First-principles data

* trigonal In3Sc9N2 (P-3m1): HISS volume 19 Å³ per atom
* orthorhombic Cu3Pt2Co (Pmmm), under biaxial strain of +1% in the (001) plane: PBEsol+DMFT calculated band gap 0.0 eV
* orthorhombic Ni2FeB (Pnma), under biaxial strain of +1.5% in the (001) plane: DFT (PBEsol) calculated band gap 0.0 eV
* triclinic BiSn2SbTe5 (P1), P1 chemical order, 67% hetero-pairs: hybrid DFT (HSE06) (remark: doubtful: it includes the strain energy of another functional's geometry) energy relative to the Cm order 3.327 meV/atom
* orthorhombic SnS (Amm2): rev-vdW-DF2 volume 26 Å³ per atom; vs measured: SnS (Pnma): volume 24.31 Å³/atom (diffraction)
* orthorhombic HfAgScS4 (Imma), uniaxial [010] strain of -2%: hybrid DFT (HSE06) calculated smallest direct gap 1.653 eV, energy relative to the unstrained cell 1.926 meV/atom, uniaxial stress, positive in tension -1.358 GPa
* tetragonal FeRh5 (P4/mmm): DFT-LDA (remark: not the ground state) density of states within about 0.2 eV of the Fermi level 1.321 states/eV per atom, spin polarisation near the Fermi level 5.37 %, largest spin moment on one atom 2.098 μB
* orthorhombic NbAg3Se2Te2 (Fmm2): TM (remark: doubtful: it includes the strain energy of another functional's geometry) formation energy -0.1 eV per atom
* Nb3GeO6 (P6322), +1.6% biaxial strain in the (0001) plane: DFT (PBEsol) density of states within about 0.4 eV of the Fermi level 0.439 states/eV per atom, energy relative to the unstrained cell 8.767 meV/atom, mean in-plane stress, positive in tension 6.785 GPa
* cubic Mo2Ta (Fd-3m), same cell size and shape as TaV2: hybrid DFT (HSE06) density of states within about 0.2 eV of the Fermi level 0.714 states/eV per atom
* monoclinic WOF4 (C2/c): rVV10 bulk modulus 14 GPa
* tetragonal SnCoMn (I4mm): DFT (PBEsol) (remark: without LO-TO splitting) highest zone-center phonon 249 cm⁻¹
* rhombohedral AlCdAsTe (R3m): MVS electron effective mass 0.17 electron masses
* hexagonal PbHgLa (P63mc): hybrid DFT (HSE06) volume 29 Å³ per atom
* hexagonal VSe (P63/mmc), (10-10) biaxial strain, ε_∥ = +2.4%, ε_⊥ = 0: DFT (PBEsol) (remark: not the ground state) density of states within about 0.2 eV of the Fermi level 0.928 states/eV per atom, mean Fermi velocity 2.275 10⁵ m/s, spin polarisation near the Fermi level 57.27 %, largest spin moment on one atom 1.993 μB, energy relative to the unstrained cell 11.49 meV/atom, mean in-plane stress, positive in tension 4.671 GPa
* CuCo2GaTe4 (I-42m): DFT-LDA (remark: not the ground state; doubtful) density of states within about 0.2 eV of the Fermi level 0.899 states/eV per atom
* triclinic ZrIn4Te4 (P-1): DFT (PBEsol) (remark: without LO-TO splitting) highest zone-center phonon 171 cm⁻¹
* CuAlSe2 (P42/m): DFT (r2SCAN) formation energy -0.6 eV per atom
* tetragonal InFe7N2 (P4/mmm): DFT (PBEsol) (remark: doubtful) density of states within about 0.2 eV of the Fermi level 0.964 states/eV per atom
* triclinic C12H12Br4CuN2 (P-1), same cell size and shape as C12H12Cl4CuN2: PBEsol+DMFT largest lasting moment of a d shell in the paramagnet 0.051 μB, largest instantaneous moment of a d shell 0.353 μB, mass enhancement of the quasiparticles 1.015
* monoclinic C15H7Cl2N4O2 (P21/c), at a pressure of 1 GPa: r2SCAN+D3(BJ) electron effective mass 0.83 electron masses
* KV2S2O (P4/mmm), +0.8% biaxial strain in the (001) plane: DFT (r2SCAN) volume 18 Å³ per atom
* AgZn2ScSe4 (Pm): DFT (PBEsol) shear modulus (Hill average) 12.84 GPa, Young's modulus (Hill average) 35.74 GPa, Poisson's ratio (Hill average) 0.392, longitudinal speed of sound in a polycrystal 3.771 km/s, transverse speed of sound in a polycrystal 1.589 km/s
* CaF2-type Al2Pt, uniaxial [111] strain of +1%: hybrid DFT (HSE06) volume 17 Å³ per atom; vs measured: unstrained Al2Pt (Fm-3m): volume 17.20 Å³/atom (diffraction)
* NaTaF6 (Fm-3m), +2% biaxial strain in the (111) plane: PET-OMat-S+D3(BJ) (machine-learned potential) volume 19 Å³ per atom
* rhombohedral Ga5In2Sb7 (R3m): AM05 (remark: doubtful: it includes the strain energy of another functional's geometry) formation energy -0.1 eV per atom
* SnC2N2Se2 (P-1), at 1 GPa: GW (G0W0@r2SCAN) calculated smallest direct gap 3.433 eV
* tetragonal AlMn (P4/mmm), parallel spins: PBEsol+SOC magnetic moment 1.1 μB per atom
* Sn3Cu2AgS8 (R-3m): DFT (r2SCAN) density of states within about 0.4 eV of the Fermi level 0.330 states/eV per atom
* rhombohedral Te (R-3), at a pressure of 1.5 GPa: r2SCAN+rVV10 electron effective mass 0.10 electron masses; vs measured: Te (P3121) at ambient pressure: electron mass 0.08 m_e
* Nb4CoNi3Si4 (Pm): mBEEF density of states within about 0.4 eV of the Fermi level 0.572 states/eV per atom
* Pb3MnBi2O9 (P-3m1): DFT (r2SCAN) volume 14 Å³ per atom